Task: estimate the PET-OMat-S (machine-learned potential) result for hcp Gd in #194.
Answer: volume 32.7 Å³/atom
In experiments on Gd (P63/mmc), the volume is 33.10 Å³/atom (diffraction).